| Compound | Symmetry | System | Theory | Remark | Result | lab value |
|---|---|---|---|---|---|---|
| GeSi4C5 | Cm | - | GFN1-xTB (tight binding) | - | calculated band gap 2.03 eV | - |
| As2 Se3 | P2_1/c, no. 14 | freestanding sheet, thickness of 2 layers | PET-MAD-S 1.6+D3(BJ) (machine-learned potential) | - | cleavage energy 0.37 J/m² | - |
| In3GaSe2S2 | R3m | neutral In-on-Ga antisite, under +2.4% of biaxial strain in the (0001) plane (on the ordered crystal's own axes), 32-atom cell | rev-vdW-DF2 | - | mean outward shift of the defect site's first shell of neighbours 0.138 Å; largest shift of a host atom 0.152 Å | - |
| Al1 Mg7 | P-6m2, no. 187 | neutral aluminum vacancy, 48-site supercell, μ_Al at the Al-rich limit | PET-OMat-S (machine-learned potential) | - | formation energy 0.79 eV | - |
| beta-NaS | P63/mmc | (11-20) surface, 9.0 Å film | DFT-LDA | - | electron affinity 2.70 eV | - |
| ordered Zr0.5Ti0.5C(11-20) surface | R-3m, no. 166 | 4.8 Å thin film | GGA-PBE | - | work function 3.68 eV | - |
| Ga1 S1 | R-3m, no. 166 | freestanding sheet, thickness of 2 layers | vdW-DF-C09 | - | ionization energy 5.83 eV | Ga1 S1 (P63/mmc): ionisation energy 6.5 eV (ultraviolet photoemission in ultrahigh vacuum) |
| CsKNaAlH6 | F-43m | - | DFT-LDA | - | longitudinal speed of sound in a polycrystal 4.572 km/s; transverse speed of sound in a polycrystal 2.591 km/s; elastic Debye temperature 363.8 K | - |
| ordered GeS0.5Se0.5 | Pmc2_1, no. 26 | freestanding sheet, thickness of 3 layers | DFT-LDA | doubtful | ionization energy 4.78 eV | GeS0.5Se0.5 (alloy, Pnma): ionisation energy 5.6 eV (XPS) |
| Hf2 N5 Ti2 V1 | Imm2, no. 44 | - | vdW-DF-cx | doubtful: it includes the strain energy of another functional's geometry | formation energy -1.80 eV per atom | - |
| NbO | Pm-3m | - | GGA-PBE | - | density of states within about 0.4 eV of the Fermi level 0.387 states/eV per atom | - |
| Mo1 S2 Se2 Ta1 | P3m1, no. 156 | substitutional arsenic on the sulfur site (next to 3 Ta), substituted fraction x = 1/8 | rev-vdW-DF2 | doubtful: it includes the strain energy of another functional's geometry | substitution energy 2.49 eV | - |
| schiavinatoite (BNbO4) | - | (110) surface, 6.7 Å thin film | GGA-PBEsol | doubtful: it includes the strain energy of another functional's geometry | surface energy 1.58 J/m² | - |
| N4 Nb3 V1(11-20) surface | P-6m2, no. 187 | 7.3 Å thin film | GGA-PBE | - | surface energy 2.75 J/m² | - |
| O1 Zn1 | P4_2/mnm, no. 136 | - | GGA-PBEsol | - | calculated band gap 0.69 eV | O1 Zn1 (P63mc): band gap 3.3 eV (298 K) |
| Fe3 Ni2(0001) surface | R-3m, no. 166 | 4.0 Å thin film | GGA-PBEsol | - | work function 4.82 eV | - |
| Ti2MoWGe4Si4 | C2 | - | DFT-LDA | doubtful: it includes the strain energy of another functional's geometry | energy of mixing from TiMoGe2Si2 and TiWGe2Si2 in the C2 structure -0.568 meV/atom | - |
| C1 Ge3(11-20) surface | P3m1, no. 156 | 9.0 Å thin film | GGA-PBEsol | - | mean distance to the nearest neighbour 2.140 Å; distance between the film's outermost nuclei 8.923 Å; shortest distance between two atoms 1.842 Å | - |
| Ba1 C1 Cd2 Te1 | P3m1, no. 156 | - | GGA-PBE | doubtful | elastic constant C44 26.13 GPa; Poisson's ratio (Hill average) 0.299; longitudinal speed of sound in a polycrystal 3.351 km/s; transverse speed of sound in a polycrystal 1.796 km/s; elastic Debye temperature 200.3 K | - |
| In3 P2 Sb1(100) surface | I-4m2, no. 119 | 10.8 Å thin film | GGA-PBEsol | - | ionization energy 4.68 eV | - |
| Br1 O1 V1 | Pmmn, no. 59 | - | PBE+D3(BJ) | - | lattice constant a 3.413 Å; lattice constant b 3.767 Å; lattice constant c 8.264 Å; density 4.590 g/cm³; mean distance to the nearest neighbour 2.134 Å; mean spacing of the layers 8.264 Å | a = 3.38, b = 3.775, c = 8.425 Å (diffraction, on the paper's own axes), density 4.53 g/cm³ (X-ray density) |
| ordered In0.5Ga0.5N | P3m1, no. 156 | - | HSE06@PBE | - | calculated widest gap near the Fermi level 1.380 eV; calculated gap between filled and empty levels 1.380 eV | In0.5Ga0.5N (alloy, wurtzite, P63mc): band gap 1.75 eV (film, 295 K, optical absorption) |
| ordered Ge0.5Si0.5O2 | P2_1, no. 4 | - | SevenNet-0 (machine-learned potential) | - | bulk modulus 14 GPa | - |
| ordered Hf0.75Zr0.25S2 | P2/m, no. 10 | freestanding sheet, 1L | HSE06@PBE | - | electron affinity 4.82 eV | - |
| In2 N3 Y1(001) surface | Immm, no. 71 | 14.9 Å thin film | GGA-PBE | - | surface energy 1.90 J/m² | - |
| ordered Sc0.5In0.5N | P4/mmm, no. 123 | - | SevenNet-0 (machine-learned potential) | - | shear modulus (Hill average) 91.71 GPa; Young's modulus (Hill average) 236.1 GPa; elastic constant C11 314.2 GPa; elastic constant C12 94.51 GPa; elastic constant C13 136.7 GPa; elastic constant C33 299.1 GPa | - |
| Ir1 Se2 | C2/m, no. 12 | - | GGA-PBEsol | - | density of states within about 0.4 eV of the Fermi level 0.262 states/eV per atom | - |
| ordered Zr0.25Hf0.75O2 | P2/m, no. 10 | substitutional nitrogen on the oxygen site (site 3 of 4), substituted fraction x = 1/16 | GGA-PBE | - | net spin moment of the cell 1 μB; largest spin moment on one atom 0.609 μB | - |
| Hf1 Se4 Sn1 | C2/m, no. 12 | freestanding sheet, thickness of 2 layers | r²SCAN | - | ionization energy 6.06 eV | - |
| Co1 Fe2 Pd1 | P4/mmm, no. 123 | - | GGA-PBEsol | - | lattice constant a 2.691 Å; lattice constant c 6.688 Å | - |
| As1 O4 Sb1 | - | substitutional nitrogen on the oxygen site (site 3 of 3) in a sheet, substituted fraction x = 1/16 | PBEsol+D3 | - | ionization energy 6.47 eV | - |
| TiSb2 | I4/mcm | (101) surface, 8.7 Å film | GGA-PBEsol | - | density of states within about 0.2 eV of the Fermi level 0.680 states/eV per atom | - |